Computed values

GaSnSbO₆ [P3̄1c, #163] | r2SCAN | hydrostatic pressure coefficient of the energy gap: 54.8 meV/GPa | calculated derivative of the band gap with respect to ln V: -11.3 eV | calculated hydrostatic deformation potential of the lowest direct gap (dE/d ln V): -11.2 eV | B: 207 GPa
pyrite-type OsS₂ | r2SCAN | hydrostatic pressure coefficient of the energy gap: 4.2 meV/GPa | calculated derivative of the band gap with respect to ln V: -0.87 eV | calculated hydrostatic deformation potential of the lowest direct gap (dE/d ln V): -1.12 eV | B: 208 GPa
BaYAlS4 [P21/m] | r²SCAN+rVV10 | hydrostatic pressure coefficient of the energy gap: -50.1 meV/GPa | calculated derivative of the band gap with respect to ln V: 2.20 eV | calculated hydrostatic deformation potential of the lowest direct gap (dE/d ln V): 0.63 eV | B: 43.9 GPa
In₂S₃ [P2₁/m, #11] | r2SCAN | hydrostatic pressure coefficient of the energy gap: 5.3 meV/GPa | calculated derivative of the band gap with respect to ln V: -0.13 eV | B: 24.2 GPa [experiment: In2S3 (I41/amd): bulk modulus = 63 GPa (powder, high-pressure X-ray diffraction); In2S3 (spinel, Fd-3m): pressure slope of the gap = 76 meV/GPa (298 K, indirect gap, optical absorption)]
Sr2AgCuSe2F2 [P-4m2] | r2SCAN | hydrostatic pressure coefficient of the energy gap: 58.9 meV/GPa | calculated derivative of the band gap with respect to ln V: -3.61 eV | calculated hydrostatic deformation potential of the lowest direct gap (dE/d ln V): -3.61 eV | B: 61.3 GPa
CuAlSeS [Cc] | r2SCAN | hydrostatic pressure coefficient of the energy gap: 71.2 meV/GPa | calculated derivative of the band gap with respect to ln V: -5.66 eV | calculated hydrostatic deformation potential of the lowest direct gap (dE/d ln V): -5.66 eV | B: 79.6 GPa
SrIrF₅ [C2/c, #15] | r2SCAN | hydrostatic pressure coefficient of the energy gap: 40.3 meV/GPa | calculated derivative of the band gap with respect to ln V: -2.73 eV | calculated hydrostatic deformation potential of the lowest direct gap (dE/d ln V): -2.73 eV | B: 67.9 GPa
CoSbAsO₆ [P3̄1c, #163] | r²SCAN+U | hydrostatic pressure coefficient of the energy gap: 10.5 meV/GPa | calculated derivative of the band gap with respect to ln V: -1.50 eV | calculated hydrostatic deformation potential of the lowest direct gap (dE/d ln V): -0.81 eV | logarithmic derivative of the magnetic moment with respect to volume: 0.00 | B: 143 GPa
Sr₂Mn₃O₈ [C2/m, #12] | r²SCAN+U | hydrostatic pressure coefficient of the energy gap: 21.5 meV/GPa | calculated derivative of the band gap with respect to ln V: -2.87 eV | calculated hydrostatic deformation potential of the lowest direct gap (dE/d ln V): -2.89 eV | logarithmic derivative of the magnetic moment with respect to volume: 0.42 | B: 133 GPa
Sr₂Ca(AsO₄)₂ [R3̄m, #166] | r2SCAN | hydrostatic pressure coefficient of the energy gap: 64.7 meV/GPa | calculated derivative of the band gap with respect to ln V: -6.13 eV | calculated hydrostatic deformation potential of the lowest direct gap (dE/d ln V): -5.17 eV | B: 94.7 GPa
CrV₂O₆ [Pc, #7] | r²SCAN+U | hydrostatic pressure coefficient of the energy gap: -20.0 meV/GPa | calculated derivative of the band gap with respect to ln V: 3.40 eV | calculated hydrostatic deformation potential of the lowest direct gap (dE/d ln V): 3.08 eV | logarithmic derivative of the magnetic moment with respect to volume: 0.12 | B: 170 GPa
KFe3(SeO4)2(OH)6 [R-3m] | r²SCAN+U | hydrostatic pressure coefficient of the energy gap: -22.6 meV/GPa | calculated derivative of the band gap with respect to ln V: 1.10 eV | calculated hydrostatic deformation potential of the lowest direct gap (dE/d ln V): 1.15 eV | logarithmic derivative of the magnetic moment with respect to volume: 0.04 | B: 48.9 GPa
Ba₄ZrTi₃O₁₂ [I4mm, #107] | r2SCAN | hydrostatic pressure coefficient of the energy gap: 11.7 meV/GPa | calculated derivative of the band gap with respect to ln V: -1.73 eV | B: 147 GPa
PdSe [P4₂/mbc, #135] | r2SCAN | hydrostatic pressure coefficient of the energy gap: -1.6 meV/GPa | calculated derivative of the band gap with respect to ln V: 0.17 eV | calculated hydrostatic deformation potential of the lowest direct gap (dE/d ln V): -0.75 eV | B: 104 GPa
KP [P2₁2₁2₁, #19] | r²SCAN+rVV10 | hydrostatic pressure coefficient of the energy gap: 62.5 meV/GPa | calculated derivative of the band gap with respect to ln V: -1.42 eV | calculated hydrostatic deformation potential of the lowest direct gap (dE/d ln V): -1.42 eV | B: 22.8 GPa
CoHPO3·H2O [Pca21] | r²SCAN+U+rVV10 | hydrostatic pressure coefficient of the energy gap: -8.8 meV/GPa | calculated derivative of the band gap with respect to ln V: 0.44 eV | calculated hydrostatic deformation potential of the lowest direct gap (dE/d ln V): 0.37 eV | logarithmic derivative of the magnetic moment with respect to volume: 0.00 | B: 49.9 GPa